DFT results

GGA-PBEsol gives Ca2ScCu9 (C2/m, no. 12) a near-Fermi-level density of states (DOS, window half-width ≈ 0.4 eV) of 0.544 states/eV per atom, an isotropic shear modulus μ (Hill approximation) of 40.79 GPa, a polycrystalline Young's modulus (Hill) of 107.6 GPa, a polycrystalline Poisson's ratio ν (Hill average) of 0.319, a speed of sound (longitudinal, polycrystalline) of 4.866 km s⁻¹ and a polycrystalline transverse sound velocity of 2.509 km s⁻¹. GGA-PBEsol gives a P dopant on a Se site (PSe) (site 2 of 3) in a sheet of NiTa2Se6 (1 of 18 replaced) a near-Fermi-level density of states (DOS, window half-width ≈ 0.4 eV) of 0.318 states/eV per atom. PBEsol+U predicts that Ag substituting for Sn in CaSnO3 (R-3) (1 in 6) has a calculated largest spacing between adjacent energy levels near the Fermi level of 1.557 eV and a calculated ε(lowest unoccupied) − ε(highest occupied) of 0.329 eV. Experimentally, undoped CaSnO3 (R-3) has a band gap of 4.4 eV (powder, optical absorption). r²SCAN gives a Fe dopant on a Ru site (FeRu) in BaNiRuGe2 (I-4m2, no. 119) (1 of 5 replaced) a substitution energy of 1.22 eV. PBEsol+DMFT gives Mn2CoSn (F-43m) a largest screened d-shell local moment in the paramagnetic phase of 3.099 μ_B and a largest instantaneous d-electron local moment of 3.348 μ_B. PBEsol+D3 gives the BaCu2Se2(11-20) surface (P-3m1, no. 164) (6.3 Å thick film) a VBM depth below vacuum of 3.37 eV. GGA-PBEsol predicts that a Si dopant on a Ga site (SiGa) in Au9Ga2Bi (P6/mmm, no. 191) (1 of 6 replaced) has a substitution energy of 0.51 eV. GGA-PBEsol gives the neutral H interstitial (H_i) in Cd2HgS3 (P63mc, no. 186) (36-atom supercell) a calculated largest spacing between adjacent energy levels near the Fermi level of 0.260 eV and a calculated ε(lowest unoccupied) − ε(highest occupied) of 0.000 eV. r²SCAN predicts that LaPbO2Cl (P21/m, no. 11) has a calculated largest spacing between adjacent energy levels near the Fermi level of 3.619 eV and a calculated ε(lowest unoccupied) − ε(highest occupied) of 3.619 eV. MVS gives TaSnS4 (P21/m, no. 11) a near-Fermi-level density of states (DOS, window half-width ≈ 0.4 eV) of 0.249 states/eV per atom. LDA predicts that a S dopant on a N site (SN) in Hf3Zr3C4N2 (P-3m1, no. 164) (1 of 6 replaced) has a near-Fermi-level density of states (DOS, window half-width ≈ 0.4 eV) of 0.198 states/eV per atom. PBEsol+D3(BJ) predicts that ordered Hg0.2Zn0.8Te (I-4m2, no. 119) has a calculated largest spacing between adjacent energy levels near the Fermi level of 0.629 eV and a calculated ε(lowest unoccupied) − ε(highest occupied) of 0.629 eV.